Simulation summary

Q: What does r2SCAN+rVV10 give for Cs$_{2}$Ho$_{2}$PuS$_{6}$ in C2/m, #12?
A: The volume is 30.6 Å³/atom.

Task: estimate the r²SCAN result for La$_{3}$Au$_{4}$Si$_{4}$ in Immm, #71.
Answer: volume 21.6 Å³/atom

Q: What does r²SCAN give for Pd$_{5}$Cu$_{4}$Au in P4/mmm, #123?
A: The volume is 13.8 Å³/atom.

Q: What does r2SCAN+rVV10 give for USe2Cl2 in C2/m?
A: The volume is 28.0 Å³/atom.

Task: estimate the r²SCAN result for Cm$_{2}$Ge$_{2}$O$_{7}$ in P1, #1.
Answer: volume 13.5 Å³/atom

Task: estimate the r2SCAN+rVV10 result for Cs$_{2}$HgSe$_{2}$ in Pbam, #55.
Answer: volume 40.0 Å³/atom
In the lab, it shows a volume of 39.83 Å³/atom (100 K, diffraction).

Task: estimate the r2SCAN+rVV10 result for NpSCl in Pmmn, #59.
Answer: volume 25.5 Å³/atom

Task: estimate the r²SCAN result for NaPt2Se3 in P-3m1.
Answer: volume 23.0 Å³/atom

Q: What does r²SCAN give for La$_{3}$Ni$_{2}$Sn$_{2}$ in Immm, #71?
A: The volume is 26.8 Å³/atom.

Task: estimate the r²SCAN result for Ba2Al3Ge in Pmm2.
Answer: volume 30.1 Å³/atom

Q: What does r2SCAN+rVV10 give for AgScSnTe3 in Cmcm?
A: The volume is 27.4 Å³/atom.

Q: What does r²SCAN give for Na$_{2}$HfSeS$_{2}$ in C2/m, #12?
A: The volume is 21.9 Å³/atom.

Q: What does r²SCAN give for Sr2ScRhO5 in Cmc21?
A: The volume is 13.4 Å³/atom.

Q: What does r²SCAN give for Zn3(PO4)2 in P21/c?
A: The volume is 11.2 Å³/atom.
In experiments on Zn3(PO4)2 (C2/c), the volume is 12.80 Å³/atom (diffraction).

Q: What does r2SCAN+rVV10 give for KLaHgSe$_{3}$ in Cmcm, #63?
A: The volume is 30.0 Å³/atom.

Task: estimate the r²SCAN result for Sc4Ag2ZnGa in R-3m.
Answer: volume 19.4 Å³/atom

Task: estimate the r²SCAN result for Ti$_{4}$AuC$_{3}$ in P6$_{3}$/mmc, #194.
Answer: volume 12.0 Å³/atom

Q: What does r²SCAN give for K2EuP4O12 in I-4?
A: The volume is 14.8 Å³/atom.

Q: What does r²SCAN give for MgPtAs in F-43m?
A: The volume is 18.5 Å³/atom.

Task: estimate the r2SCAN+rVV10 result for Cs$_{2}$HoTmSe$_{4}$ in P2/m, #10.
Answer: volume 31.2 Å³/atom

Task: estimate the r2SCAN+rVV10 result for Ba2ScNpSe6 in P21/c.
Answer: volume 29.1 Å³/atom

Task: estimate the r²SCAN result for Mg$_{2}$NbCo$_{5}$B$_{2}$ in P4/mbm, #127.
Answer: volume 11.2 Å³/atom

Task: estimate the r²SCAN result for La$_{2}$FePtN in P4/mmm, #123.
Answer: volume 20.2 Å³/atom

Task: estimate the r2SCAN+rVV10 result for RbTl$_{2}$In$_{3}$Cl$_{6}$ in C2/m, #12.
Answer: volume 32.4 Å³/atom

Task: estimate the r²SCAN result for YMgAl in P$\bar{6}$2m, #189.
Answer: volume 23.7 Å³/atom

Q: What does r²SCAN give for Y$_{3}$ScO in Pm$\bar{3}$m, #221?
A: The volume is 23.5 Å³/atom.

Q: What does r²SCAN give for Co$_{5}$Rh in C2/m, #12?
A: The volume is 11.6 Å³/atom.

Q: What does r2SCAN+rVV10 give for La4SiPTe2 in P2/m?
A: The volume is 31.4 Å³/atom.

Task: estimate the r²SCAN result for Pd$_{9}$Cu$_{2}$Au in P4/mmm, #123.
Answer: volume 14.6 Å³/atom

Task: estimate the r²SCAN result for LaPtGa$_{2}$ in Cmcm, #63.
Answer: volume 21.3 Å³/atom

Task: estimate the r²SCAN result for CsRh(SO$_{4}$)$_{2}$ in P$\bar{3}$, #147.
Answer: volume 14.9 Å³/atom

Task: estimate the r2SCAN+U+rVV10 result for TlYCrBr$_{6}$ in C2, #5.
Answer: volume 33.6 Å³/atom